Calculated properties

HSE06@PBE predicts that Ag2TaNbO6 in Cm has a calculated energy band gap of 3.36 eV.
PET-OMAD-S (machine-learned potential) gives rhombohedral SnGe₄Se₃Te₂ in R3m a bulk modulus of 41 GPa.
MACE-MPA-0 (machine-learned potential) gives cubic YBO₃ in Pm3̄m (remark: without LO-TO splitting) an ω_max(Γ) of 606 cm⁻¹.
PET-MAD-S 1.6 (machine-learned potential) predicts that orthorhombic Ag₂Bi₂Se₃S in Imm2 has a formation energy from the elements of -0.29 eV per atom.
GGA-PBE predicts that triclinic MgCdZn₂O₄ in P1 has a lattice parameter a of 3.375 angstrom, a length of lattice vector b of 5.843 angstrom, a cell length c of 6.369 angstrom, a theoretical density of 5.126 g/cm3 and an average nearest-neighbor distance of 2.021 angstrom.
GGA-PBEsol gives Ti3SiSe8 in C2/m (-1.6% biaxial strain in the (100) plane) a DOS within ~0.4 eV of EF of 0.348 states/eV per atom, a strain energy Es of 4.232 meV/atom and a half-trace of the in-plane stress tensor (compression negative) of -2.065 GPa.
r²SCAN gives rhombohedral YSc₂Al₂N₅ in R3m a theoretical density of 4.660 g/cm3, an average nearest-neighbor distance of 2.188 angstrom, a lattice parameter a of 3.126 angstrom, a cell length c of 38.26 angstrom and a ⟨d⟩ from the Al site to its 6 NNs of 2.131 angstrom.
GGA-PBE predicts that an ultrathin sheet of Sc₂SeTe₂ (+2.4% uniaxial strain in its plane, at right angles to a shortest lattice vector, other dimensions held) has an electron affinity (EA) of 4.65 eV.
EAM (force field) predicts that L10 NiFe in P4/mmm has an elastic stiffness c44 of 102.0 GPa.
GGA-PBE gives monoclinic SnSi₇C₈ in Cm (-1.5% uniaxial strain along [001]) an average electron effective mass of 0.36 m_0.
GGA-PBE gives tetragonal BaTi₂HfO₆ in P4/mmm (on the lattice of SrTi2HfO6) a calculated energy band gap of 0.00 eV.
In the lab, PdS (P42/m) at ambient pressure shows an optical gap of 1.6 eV (at an unstated temperature). HSE03 gives vysotskite (PdS) in P42/m (at 6 GPa) a calculated energy band gap of 0.69 eV.